{"formula": "Ti5Nb2C3N4", "sg": "R3m, No. 160", "xc": "MACE-MPA-0 (machine-learned potential)", "formation energy from the elements [eV atom⁻¹]": -1.22}
{"formula": "SnGe2SiO8", "sg": "Pm", "xc": "MACE-MPA-0 (machine-learned potential)", "formation energy from the elements [eV atom⁻¹]": -1.98}
{"formula": "VSe2 (vanadium diselenide)", "sg": "P-3m1, No. 164", "xc": "PBE+D3(BJ)", "remark": "not the ground state", "formation energy from the elements [eV atom⁻¹]": -0.69}
{"formula": "WSiC2", "sg": "R3m", "xc": "GGA-PBE", "remark": "doubtful: it includes the strain energy of another functional's geometry", "formation energy from the elements [eV atom⁻¹]": 0.29}
{"formula": "B2CTe", "sg": "R3m, No. 160", "case": "nanosheet, 1 monolayer", "xc": "LDA", "remark": "doubtful: it includes the strain energy of another functional's geometry", "formation energy from the elements [eV atom⁻¹]": 0.83}
{"formula": "Zn4Sn2SiGeN8", "sg": "P1, No. 1", "xc": "PET-MAD-S 1.6+D3(BJ) (machine-learned potential)", "formation energy from the elements [eV atom⁻¹]": -0.45}
{"formula": "CdHgSeTe", "sg": "P3m1, No. 156", "xc": "PET-OMat-S (machine-learned potential)", "formation energy from the elements [eV atom⁻¹]": -0.33}
{"formula": "2H-tin disulfide", "case": "nanosheet, 1 monolayer", "xc": "LDA", "remark": "doubtful: it includes the strain energy of another functional's geometry", "formation energy from the elements [eV atom⁻¹]": -0.48}
{"formula": "Sn2SiGeO8", "sg": "Immm, No. 71", "xc": "GGA-PBE", "formation energy from the elements [eV atom⁻¹]": -1.79}
{"formula": "Lu3NbO7", "sg": "Cmcm, No. 63", "xc": "MACE-MPA-0 (machine-learned potential)", "formation energy from the elements [eV atom⁻¹]": -3.48}
{"formula": "LaMnSi2", "sg": "Cmcm", "xc": "GGA-PBE", "formation energy from the elements [eV atom⁻¹]": -0.62}
{"formula": "ZrPtSi2", "sg": "Pmc2_1, No. 26", "xc": "r²SCAN", "remark": "doubtful: it includes the strain energy of another functional's geometry", "formation energy from the elements [eV atom⁻¹]": -0.59}
{"formula": "AlGa2As3", "sg": "Cmc2_1, No. 36", "xc": "GGA-PBEsol", "formation energy from the elements [eV atom⁻¹]": -0.34}
{"formula": "TaNbP2", "sg": "Cm", "xc": "GGA-PBEsol", "formation energy from the elements [eV atom⁻¹]": -1.07}
{"formula": "hexagonal cadmium telluride", "xc": "optB88-vdW", "formation energy from the elements [eV atom⁻¹]": -0.42, "expt.": "CdTe (F-43m): formation enthalpy -92.5 kJ/mol (single crystal, 298 K)"}
{"formula": "GeSi3", "sg": "Imm2, No. 44", "xc": "revPBE", "formation energy from the elements [eV atom⁻¹]": 0.03}
{"formula": "SrCaScVO6", "sg": "I-4, No. 82", "xc": "GGA-PBEsol", "formation energy from the elements [eV atom⁻¹]": -3.07}
{"formula": "GaSb (gallium antimonide)", "sg": "I-4m2, No. 119", "xc": "PET-MAD-S 1.6 (machine-learned potential)", "formation energy from the elements [eV atom⁻¹]": 0.06, "expt.": "GaSb (F-43m): formation enthalpy -41.9 kJ/mol"}
{"formula": "SrPbHfTiO6", "sg": "Pmmm, No. 47", "xc": "r2SCAN+rVV10", "remark": "doubtful: it includes the strain energy of another functional's geometry", "formation energy from the elements [eV atom⁻¹]": -3.20}
{"formula": "D022 niobium trialuminide", "sg": "I4/mmm, No. 139", "xc": "GGA-PBE", "remark": "doubtful: it includes the strain energy of another functional's geometry", "formation energy from the elements [eV atom⁻¹]": -0.44}
{"formula": "Ge2Si3C3Sn2", "sg": "P3m1, No. 156", "xc": "GGA-PBEsol", "formation energy from the elements [eV atom⁻¹]": 0.43}
{"formula": "InGaS2", "sg": "P63mc", "case": "sheet, 1 layer", "xc": "PBE+D3(BJ)", "formation energy from the elements [eV atom⁻¹]": -0.57}
{"formula": "alpha-SnO", "sg": "P4/nmm", "case": "sheet, 1 layer", "xc": "LDA", "remark": "doubtful: it includes the strain energy of another functional's geometry", "formation energy from the elements [eV atom⁻¹]": -1.27}
{"formula": "Hf2Zr3S10", "sg": "C2/m, No. 12", "case": "nanosheet, 1 monolayer", "xc": "PBE+D3(BJ)", "formation energy from the elements [eV atom⁻¹]": -1.59}